3C-SiC (F-43m): calculated and measured properties

Static dielectric constant
- calculated, DFT (PBEsol): 10.41
- calculated, PW91: 10.31
- calculated, BLYP: 10.2
- calculated, DFT (PBE): 10.35
- calculated, PBE0: 9.49
- calculated, r²SCAN+D3: 9.76
- calculated, HSE06+D3: 9.5
- calculated, HSEsol: 9.61
- calculated, DFT (r2SCAN): 9.8
- calculated, r²SCANh: 9.52
- calculated, DFT-LDA: 10.3
- calculated, hybrid DFT (HSE06): 9.6
- calculated, B3LYP: 9.44
- calculated, r²SCAN+rVV10: 9.79
- expt.: 10 (3C)
- expt.: 9.72

Young's modulus
- calculated, hybrid DFT (HSE06): 470 GPa
- calculated, MACE-MPA-0+D3(BJ) (machine-learned potential): 388.8 GPa
- calculated, PBE0: 471 GPa
- calculated, PET-OMAD-S (machine-learned potential): 408.7 GPa
- calculated, revTPSS: 438 GPa
- calculated, DFT (PBE): 433.5 GPa
- calculated, AM05: 437 GPa
- calculated, DFT-LDA: 451 GPa
- calculated, vdW-DF-cx: 435.1 GPa
- calculated, Tersoff (force field): 428.6 GPa
- calculated, r²SCAN+D4: 473 GPa
- calculated, DFT (r2SCAN): 470 GPa
- calculated, revPBE: 435 GPa
- calculated, BLYP: 430 GPa
- expt.: 410 GPa (beta, ceramic, sintered)

Debye temperature
- calculated, DFT (PBEsol): 1147 K
- calculated, HSEsol: 1190 K
- calculated, PBEsol+D3: 1149 K
- calculated, OFR2: 1142 K
- calculated, MACE-MPA-0 (machine-learned potential): 1064 K
- calculated, DFT-LDA: 1160 K
- calculated, hybrid DFT (HSE06): 1189 K
- calculated, MACE-MPA-0+D3(BJ) (machine-learned potential): 1067 K
- calculated, SCAN: 1184 K
- calculated, PBE0: 1191 K
- calculated, HSE06+D3: 1199 K
- calculated, LAK: 1205 K
- calculated, DFT (PBE): 1148 K
- calculated, DFT (r2SCAN): 1196 K
- expt.: 1200 K (3C)